Calculated properties

We ran HSE06, on the structure from r2SCAN+rVV10, of the electrons alone, at long wavelengths on GdSb17As6TeS35 (P1) and found that its refractive index in HSE06 is 3.109 and its birefringence in HSE06 is 0.714.
We ran PBEsol ΔSCF, scaled to measurement on KGdAc$_{2}$O$_{4}$I$_{2}$ (P4/mmm, tetragonal) and found that its estimated energy of Ce³⁺'s lowest 4f-5d absorption is 2.59 eV.
We ran r2SCAN on a neutral missing N atom in Li$_{17}$Zn$_{15}$N$_{16}$ (Cmm2, orthorhombic) (N-rich) and found that its formation energy is 0.60 eV.
We ran r2SCAN on Os2Be2AlSiH (P1) and found that its formation energy is -0.32 eV per atom.
When W$_{2}$O$_{3}$(BO$_{3}$)$_{2}$ (R$\bar{3}$c, rhombohedral) is calculated with r2SCAN+rVV10, the hole self-trapping energy is 0.91 eV and the depth of the self-trapped hole's level is 2.23 eV.
We ran r2SCAN on NiPd$_{5}$ (P4/nmm, tetragonal) and found that its magnetic moment is 0.45 μB per atom.
When the (210) surface of Ni8Zn3Si13 (F-43m) (no spin) is calculated with r2SCAN, the surface energy is 1.74 J/m².
When Rb$_{5}$Gd$_{2}$Sc$_{3}$O$_{10}$ (C2/m, monoclinic) (U: 5, valence: 3) is calculated with r2SCAN+U, with Gd³⁺ and U = 5 eV, the position of the highest filled 4f level by r2SCAN+U is -4.5 eV and the position of the lowest empty 4f level by r2SCAN+U is 7.3 eV.